Simulation summary

NaAgO$_2$ [Cmcm, no. 63] by r2SCAN0 => calculated bandgap 3.05 eV
PdAuAg$_2$Sn$_6$ [P2, no. 3] by r2SCAN meta-GGA => density of states within about 0.2 eV of the Fermi energy 0.376 states/eV per atom
rock-salt cadmium oxide by optB88-vdW => K$_0$ 149 GPa [experiment: bulk modulus 150 GPa (powder, high-pressure X-ray diffraction)]
HfTaSnTe$_6$ [P3m1, no. 156] by rev-vdW-DF2 => ΔE$_f$ -0.37 eV/atom
Ag$_2$Cu$_2$CrTe$_4$ [C2/m, no. 12], on the lattice of Na2Cu2CrTe4 by PBEsol+DMFT => maximum long-time d-shell magnetic moment in the paramagnetic phase 3.630 Bohr magnetons, largest instantaneous d-electron local moment 3.814 Bohr magnetons
TaCo8 [I4/mmm], spins ferromagnetic by DFT (PBEsol) => density of states within about 0.4 eV of the Fermi energy 1.173 states/eV per atom, spin polarisation of the electronic states near the Fermi level -51.93 %, maximum atom-resolved spin moment 1.369 Bohr magnetons
Mg$_3$Zn$_4$S$_5$Se$_2$ [R3m, no. 160] by DFT (PBEsol) => orientationally averaged effective hole mass (harmonic average) 0.643 m_0
AgAlSnS$_4$ [C2, no. 5] by PET-OMAD-S (machine-learned potential) => atomic volume 23.0 A^3/atom
SrCaIrAuIn$_4$ [P1, no. 1], +2% biaxial strain in the (001) plane, other dimensions held by DFT (PBEsol) => density of states within about 0.4 eV of the Fermi energy 0.475 states/eV per atom, strain energy per atom 8.134 meV per atom, average in-plane stress (tensile positive) 2.651 GPa
LaLuAl$_2$O$_6$ [P4/mmm, no. 123] by TASK => calculated minimum direct energy gap 5.079 eV
CoNiAu2Sn8 [Pmmm] by N12 (remark: doubtful: it includes the strain energy of another functional's geometry) => energy per atom referenced to the I4/mmm atomic arrangement -1.018 meV per atom
gold(I) cyanide (AuCN) [P6mm, no. 183] by HSE06+BSE => median optical excitation energy 4.707 eV
MnAu7 [I4/mmm] by BEEF-vdW (remark: doubtful: it includes the strain energy of another functional's geometry) => ΔE$_f$ 0.04 eV/atom
La$_2$CoIr$_3$B$_4$C$_2$ [P4$_2$/nnm, no. 134] by MACE-MPA-0 (machine-learned potential) => arithmetic mean of the Voigt and Reuss shear moduli 67.98 GPa, Hill-averaged Young's modulus 180.8 GPa, frequency of the highest optical mode at Γ in the computed cell 1157 cm-1, energy per atom referenced to the C222 atomic arrangement 4.600 meV per atom, ν (Hill average) 0.330, isotropic aggregate V$_P$ 5.028 km s⁻¹
ordered ZnSe$_{0.125}$Te$_{0.875}$ [Pmm2, no. 25] by HSE06 hybrid DFT (remark: doubtful) => optical constant k at λ = 589 nm 0.015, optical constant k at λ = 193 nm 2.198
AuAg$_4$ [I4/mmm, no. 139] by HSE06 hybrid DFT => calculated bandgap 0.00 eV
CS2 [Cmce], -2.4% biaxial strain in the (001) plane by HSE06+D3 => calculated bandgap 4.28 eV
MnCu$_3$Fe$_6$Al$_6$ [C2, no. 5], -0.5% biaxial strain in the (010) plane by DFT (PBEsol) => unit-cell parameter a 4.902 angstrom, b 16.26 angstrom, c-axis lattice parameter 4.902 angstrom, density ρ 6.721 g/cm3, average distance from each atom to its closest neighbor 2.409 angstrom, shortest Cu–neighbor distance in the first coordination shell 2.451 angstrom
ordered Zn$_{0.5}$Hg$_{0.5}$S$_{0.5}$Se$_{0.5}$ [P3m1, no. 156], -4.5% biaxial strain in the (10-10) plane by HSE06 hybrid DFT => calculated minimum direct energy gap 1.188 eV, orientationally averaged effective hole mass (harmonic average) 0.285 m_0, strain energy per atom 31.63 meV per atom, average in-plane stress (tensile positive) -4.504 GPa
In$_2$PbFeCl$_6$ [R-3, no. 148], -2.4% uniaxial strain along [11-20] by AM05 => density of states within about 0.2 eV of the Fermi energy 0.754 states/eV per atom, spin polarisation of the electronic states near the Fermi level -100 %, maximum atom-resolved spin moment 3.458 Bohr magnetons
Ta$_2$Ni$_5$Pd$_5$ [Pmmm, no. 47] by r2SCAN meta-GGA => density ρ 12.19 g/cm3, average distance from each atom to its closest neighbor 2.621 angstrom, unit-cell parameter a 3.717 angstrom, b 3.849 angstrom, c-axis lattice parameter 11.31 angstrom, average nearest-neighbor distance at the 12-coordinate Ta site 2.658 angstrom
Mg$_5$ZnSe$_3$Te$_3$ [P3m1, no. 156], +1.5% biaxial strain in the (11-20) plane by TPSSh => calculated minimum direct energy gap 2.327 eV
Na$_4$CuCl$_5$ [R3m, no. 160] by MACE-MPA-0 (machine-learned potential) => lowest zone-center optical phonon frequency (negative if imaginary) -75.60 cm-1
fcc argon, at 4.5 GPa by DFT-LDA (remark: doubtful) => orientationally averaged effective hole mass (harmonic average) 1.537 m_0